According to DFT-r2SCAN, V2W4O17 [P1] has a rigidity modulus of 34 GPa and an elastic modulus of 84 GPa. At the DFT-r2SCAN level, the (111) surface plane of fluorite-type copper dialuminide shows a WF of 4.4 eV. According to r2SCAN+rVV10, PtAu₂ [P3̄m1, #164] has a density of 19.87 g/cm3, a decomposition energy ΔEd (compound minus competing phases) of 11 meV per atom, a cohesive energy (E_coh) of 4.57 eV atom⁻¹ and a density of states at the Fermi level of 0.40 per eV per atom. According to r2SCAN+U, FeTi2O5 [Cmcm] has a density of 4.14 g/cm3 and a decomposition energy ΔEd (compound minus competing phases) of 2 meV per atom. According to DFT-r2SCAN, Nb₄Cu₃Hg₂ [I4/mmm, #139] has a volume per atom of 17 Å³ per atom. According to G0W0 from r2SCAN, trirutile-type magnesium bismuthate has a quasi-particle gap from single-shot GW of 1.15 eV. Measurements on it find an optical gap of 1.61 eV (diffuse reflectance). According to r2SCAN+rVV10, GeAsSe [Pnna, #52] has a volume per atom of 26 Å³ per atom. In experiments on GeAsSe (Pnna), the volume is 24.94 Å³/atom (diffraction). At the r2SCAN+rVV10 level, the (114) surface plane of La₂CuN₃ [Immm, #71] shows a WF of 2.5 eV. At the DFT-r2SCAN level, the (101) surface of Mg5RhPd5Pb [I-4m2] shows a surface energy σ of 1.3 J/m^2. At the DFT-r2SCAN level, La4IrCu2Si3HBr [R3m] shows a magnetic moment of 0.0 μB/atom. At the r2SCAN, against HSE06's band edges level, a H interstitial defect (Hᵢ) in Li₂Ga₂TiGeO₈ [P222₁, #17] shows a donor depth below Ec of 1.27 eV, a depth of the deepest CTL from the closest band edge of 1.27 eV and a ΔE_form(H_i, q = +1, EF = E_VBM) for a H₂ gas reservoir of -2.15 eV. According to DFT-r2SCAN, HfPt₅Ga [P4/mmm, #123] has a mean E_vac for a set of vacancies of 1.73 eV. According to DFT-r2SCAN, Ga3AlO6 [Cm] has a STH binding energy of 0.67 eV and an energy of the self-trapped hole level above the valence band maximum of 1.88 eV. According to DFT-r2SCAN, the (010) surface of ScCu14Al [Pmm2] (remark: on the ScCu7 side of (010), with the saddle 0.23 eV below the gas) has an Ea(NH₃(g) dissociative adsorption, r2SCAN) of 0.00 eV. According to DFT-r2SCAN, Heusler Ni₂MnIn has a maximum on-site magnetic moment of 3.87 μB, a saturation magnetization of 1.05 T, a magnitude of the spin polarization at the Fermi level of 61 % and an energy gain of the FM state over the most stable alternative spin configuration of 34 meV per magnetic atom. When Ni2MnIn (Fm-3m) is measured, the ordered moment is 3.7 μB (for Mn, 15 K, XMCD) and the saturation moment per atom is 1.1 μB (powder, ground-state spontaneous magnetisation). According to DFT-r2SCAN, the (100) surface plane of Cu₂ThTi₂O₇ [Cmcm, #63] has a surface energy σ of 0.3 J/m^2. At the DFT-r2SCAN level, Sc₃B₅O₁₂ [Pmna, #53] shows a magnetic moment of 0.0 μB/atom. According to r2SCAN+rVV10, Cs₂TeF₄ [P4/mmm, #123] has a magnetic moment of 0.0 μB/atom. At the DFT-r2SCAN level, the (0001) surface plane of MnIrGa [P6₃/mmc, #194] shows a surface energy σ of 1.4 J/m^2. At the DFT-r2SCAN level, ScAl3N4 [Pmn21] shows a volume per atom of 11 Å³ per atom. According to DFT-HSE06, KGeBr₃ (potassium germanium bromide) [Pnma, #62] has a computed smallest direct gap of 1.68 eV, a computed band gap including spin-orbit coupling of 1.60 eV, a density of 3.65 g/cm3 and a decomposition energy ΔEd (compound minus competing phases) of 28 meV per atom. At the r2SCAN+rVV10 level, RbW3O7F5 [C2/m] shows a volume per atom of 15 Å³ per atom. According to r2SCAN+rVV10, Al7Te10 [R32] has a formation energy from the elements of -0.5 eV atom⁻¹. According to optB86b-vdW, YGeTe [P4/nmm, #129] has a magnetic moment of 0.0 μB/atom.